Computed values

- Ga$_2$NP in P3m1, no. 156, neutral Cu interstitial defect (Cu$_\text{i}$), supercell size: 36 atoms, reference: pure elements: PBE+D3(BJ) (remark: doubtful: it includes the strain energy of another functional's geometry) formation energy 1.9 eV
- Zr$_{12}$MnNiTe$_4$ in P-62m, no. 189: revPBE density of states within about 0.4 eV of the Fermi level 0.789 states/eV per atom
- InScO$_3$ in C2/m, no. 12, (100) face, slab thickness = 23.0 Å: DFT-PBEsol ionization potential 6.2 eV
- ordered AgI$_{0.5}$Br$_{0.5}$ in P4/mmm, no. 123: DFT-PBEsol highest zone-centre vibration of the computed cell 126.9 cm⁻¹, energy of mixing from AgBr and AgI in the Fm-3m structure 5.234 meV/atom
- S in Pm-3m, no. 221, (11-20) face, slab thickness = 16.0 Å: PBEsol+D3(BJ) (remark: doubtful: it includes the strain energy of another functional's geometry) surface energy 0.7 J/m2
- LaNiC$_2$ in Amm2, no. 38, (010) face, slab thickness = 6.9 Å: DFT-r2SCAN density of states within about 0.2 eV of the Fermi level 0.538 states/eV per atom
- RuNi, (101) surface slab, parent-cubic {111} orientation, thickness of about 8 Å, with replacement of the outermost nickel by silver: PBE+SOC density of states within about 0.2 eV of the Fermi level 1.381 states/eV per atom
- BaSrF$_2$Cl$_2$ in Imma, no. 74: DFT-PBE electron effective mass 0.59 m_e
- WMoS$_3$Se in P3m1, no. 156, Bi atom occupying a Se lattice site (Bi$_\text{Se}$) (next to 3 W), Bi doping level: 25%: PBE+D3(BJ) lattice constant a 3.182 Å, lattice constant c 24.87 Å, mean distance from the doped site to its 3 nearest neighbours 2.956 Å, change in volume per atom 1.552 %
- CdZn2S3 in R3, neutral Cd vacancy (site 2 of 2), 24-atom cell, from the pure elements: DFT (LDA) (remark: doubtful: it includes the strain energy of another functional's geometry) formation energy 4.3 eV
- ScInGaN$_3$ in P3m1, no. 156: DFT-PBEsol elastic constant C13 101.0 GPa, elastic constant C33 397.8 GPa, elastic constant C44 95.14 GPa, Poisson's ratio (Hill average) 0.278, longitudinal speed of sound in a polycrystal 7.125 km/s, transverse speed of sound in a polycrystal 3.952 km/s
- thortveitite-type Lu$_2$Si$_2$O$_7$, (110) face, slab thickness = 15.9 Å: DFT-PBE ionization potential 6.6 eV
- Sb$_2$Se$_3$, I atom occupying a Se lattice site (I$_\text{Se}$) (site 1 of 3) in a sheet, I doping level: 8.33%: DFT (LDA) height between the outermost atoms 5.748 Å, mean distance from the doped site to its 5 nearest neighbours 3.261 Å, change in area per atom 7.783 %
- LiCuBr2 in Pmn21, (100) surface, 4.0 Å film: DFT-PBE ionization potential 5.3 eV
- ordered ZnS$_{0.6}$Se$_{0.4}$ in R3m, no. 160: Stillinger-Weber (force field) volume 21 Å³/atom
- Co3Ni2Si10 in C2/m: DFT-PBE volume 13 Å³/atom
- ZnSnO$_3$ in C2/m, no. 12, Bi atom occupying a Sn lattice site (Bi$_\text{Sn}$), sublattice concentration 1/6: DFT (LDA) (remark: doubtful: it includes the strain energy of another functional's geometry) substitution energy 2.9 eV
- Mg$_3$Cd$_5$Se$_2$Te$_6$ in R3m, no. 160, neutral Mg on the Cd site (Mg$_\text{Cd}$) (site 2 of 5), supercell size: 48 atoms, reference: pure elements: DFT-PBE (remark: doubtful: it includes the strain energy of another functional's geometry) formation energy -0.9 eV
- Ti$_2$Nb$_2$Co$_3$Ru in Fmmm, no. 69: DFT-PBEsol mean distance from Co to its 8 nearest neighbours 2.619 Å
- NbSe$_2$, neutral Nb-site vacancy (V$_\text{Nb}$) in a sheet, cell size N$_{atoms}$ = 36: DFT (LDA) work function 5.7 eV
- B19 TiPt, (001) face, slab thickness = 19.3 Å: DFT-r2SCAN work function 3.9 eV
- Pb2Sc2Se5 in P-3m1, P substituting for Se (next to 3 Sc), 1 in 20: rev-vdW-DF2 lattice constant a 4.056 Å, lattice constant c 16.62 Å, mean distance from the doped site to its 3 nearest neighbours 2.566 Å, change in volume per atom -0.561 %
- BaSi in Cmcm, no. 63, (001) face, slab thickness = 6.1 Å: DFT-PBEsol work function 2.7 eV
- Y$_2$Zn$_{17}$ in R-3m, no. 166: PET-OMat-S (machine-learned potential) volume 16 Å³/atom [expt.: volume 16.07 Å³/atom (diffraction)]